Crystal & Space group & System & Theory & Remark & Result & lab value \\
\hline
Fe$_6$GaAl & P4/mmm, #123 & - & r2SCAN & - & density of states within about 0.2 eV of the Fermi level 0.399 states/eV per atom; spin polarisation near the Fermi level -40.55 %; shear modulus (Hill average) 51.46 GPa; Young's modulus (Hill average) 140.3 GPa; elastic constant C11 181.9 GPa; elastic constant C12 168.4 GPa & - \\
Mo2CoNi2Si4 & P3m1 & - & PET-OMat-S (machine-learned potential) & - & bulk modulus 171 GPa & - \\
Rb$_3$SeO$_4$F & I4/mcm, #140 & - & CAM-B3LYP & - & calculated band gap 9.20 eV & - \\
Hg$_3$PbTe$_4$ & P$\bar{4}$3m, #215 & - & MN12-SX & - & calculated band gap 0.40 eV & - \\
NaBiTi$_2$O$_6$ (NBT) & R3, #146 & biaxial ε$_∥$ = +1.2%, (0001) plane & LDA & - & calculated band gap 2.55 eV & unstrained Bi0.5Na0.5TiO3 (rhombohedral perovskite, R3c): band gap 3.3 eV \\
ScHfIrCo & F$\bar{4}$3m, #216 & biaxial ε$_∥$ = -2%, (110) plane & r²SCAN+SOC & - & net magnetic moment 0.26 μB per atom & - \\
Ni3Mn3Ga2 & Pmmm & on the lattice of Ni3Zn3Ga2 & PBEsol & - & density of states within about 0.2 eV of the Fermi level 0.772 states/eV per atom; spin polarisation near the Fermi level -14.27 %; shear modulus (Hill average) 59.96 GPa; Young's modulus (Hill average) 156.8 GPa; largest spin moment on one atom 3.168 μB; Poisson's ratio (Hill average) 0.307 & - \\
CsLaSTe & R3m, #160 & - & RPA@r²SCAN & - & formation energy -1.90 eV per atom & - \\
YPd$_6$Sb & P4/mmm, #123 & [001] axis strained by +2.4%, remaining dimensions unchanged & r2SCAN & - & mean distance to the nearest neighbour 2.842 Å; shortest distance from Y to its first shell of neighbours 2.855 Å; longest distance from Y to its first shell of neighbours 2.924 Å & - \\
Mn$_2$Fe$_3$In$_4$ & P$\bar{3}$m1, #164 & external pressure of 12 GPa & PBEsol+DMFT & - & largest lasting moment of a d shell in the paramagnet 3.014 μB; largest instantaneous moment of a d shell 3.263 μB & - \\
Cd$_3$Hg$_2$S$_5$ & Imm2, #44 & biaxial ε$_∥$ = +0.75%, (001) plane & PBEsol & - & energy relative to the unstrained cell 0.334 meV/atom; mean in-plane stress, positive in tension 0.335 GPa & - \\
SrScAgTe3 & C2/m & - & MACE-MPA-0+D3(BJ) (machine-learned potential) & without LO-TO splitting & highest zone-center phonon frequency 206 cm⁻¹ & - \\
L12 uranium trialuminide & - & +1.5% uniaxial strain parallel to [001] & HSE06 & not the ground state & calculated band gap 0.00 eV & unstrained UAl3 (Pm-3m): band gap 0 eV (a metal, no gap) \\
Ta$_4$RuAu & P4/mmm, #123 & - & r2SCAN & - & density of states within about 0.2 eV of the Fermi level 0.963 states/eV per atom & - \\
ZrCu$_4$Zn & F$\bar{4}$3m, #216 & - & SCAN & doubtful: it includes the strain energy of another functional's geometry & formation energy -0.20 eV per atom & - \\
L12 CoPt$_3$ & - & biaxial ε$_∥$ = +1%, (110) plane & PBEsol+DMFT & - & largest lasting moment of a d shell in the paramagnet 1.694 μB; largest instantaneous moment of a d shell 1.949 μB; mass enhancement of the quasiparticles 3.512 & - \\
Sr$_2$Ir & C2/m, #12 & - & HSE06 & - & transverse speed of sound in a polycrystal 1.496 km/s; elastic Debye temperature 156.0 K & - \\
SnBr$_2$ (stannous bromide) & Pnma, #62 & +3% uniaxial strain parallel to [001] & GW (G0W0@r²SCAN) & - & calculated smallest direct gap 3.544 eV & unstrained SnBr2 (Pnma): band gap 3.4 eV \\
TaMo3 & Immm & +1% uniaxial strain along [001] & r2SCAN & - & volume 16.3 Å³ per atom & - \\
Fe$_4$CoGa$_5$ & P4/mmm, #123 & biaxial ε$_∥$ = +2%, (001) plane & PBEsol & - & volume 11.8 Å³ per atom & - \\
AlMo$_5$W$_3$ & Imm2, #44 & - & PET-OMat-S (machine-learned potential) & - & shear modulus (Hill average) 103.3 GPa; Young's modulus (Hill average) 271.2 GPa; Poisson's ratio (Hill average) 0.313; longitudinal speed of sound in a polycrystal 5.541 km/s; transverse speed of sound in a polycrystal 2.890 km/s; elastic Debye temperature 383.7 K & - \\
CrPd$_3$As$_2$ & Ibam, #72 & - & PET-OMat-S (machine-learned potential) & - & volume 15.7 Å³ per atom & - \\
Mg4RhPd2Ag & R-3m & +3% biaxial strain in the (11-20) plane, other dimensions held & LDA & - & density of states within about 0.2 eV of the Fermi level 0.424 states/eV per atom & - \\
Ti4NbN5 & I4/mmm & - & PBEsol & - & formation energy -1.80 eV per atom & - \\
Sr2CrTaO6 & Fm-3m & spins alternating (001) planes & r2SCAN & - & volume 12.3 Å³ per atom & - \\
Ra$_2$SH$_2$ & I4/mmm, #139 & - & LAK & - & onset of strong absorption (10 per μm) 3.854 eV; reflectance at 589 nm 13.82 %; refractive index at 589 nm 2.184; extinction coefficient at 589 nm 0.000; refractive index at 193 nm 1.949; extinction coefficient at 193 nm 1.402 & - \\
MgMn3SSe3 & P3m1 & - & WC & - & net magnetic moment 1.87 μB per atom & - \\
CaCoNi$_3$O$_8$ & R$\bar{3}$m, #166 & - & r2SCAN & - & calculated band gap 0.00 eV & - \\
Hf$_4$NbN$_4$ & I4/m, #87 & - & PBEsol & - & formation energy -1.74 eV per atom & - \\
Ti$_2$S$_3$ (titanium sesquisulfide) & R$\bar{3}$, #148 & +1.5% uniaxial strain parallel to [11$\bar{2}$0] & r2SCAN & - & density of states within about 0.2 eV of the Fermi level 0.603 states/eV per atom; energy relative to the unstrained cell 1.729 meV/atom; uniaxial stress, positive in tension 2.030 GPa & - \\
InAl$_2$C & P6$_3$/mmc, #194 & - & PBEsol+D3(BJ) & - & calculated band gap 0.00 eV & - \\
CdCr$_2$TiO$_6$ & R3, #146 & - & WC & doubtful & mean electron effective mass 2.12 electron masses & - \\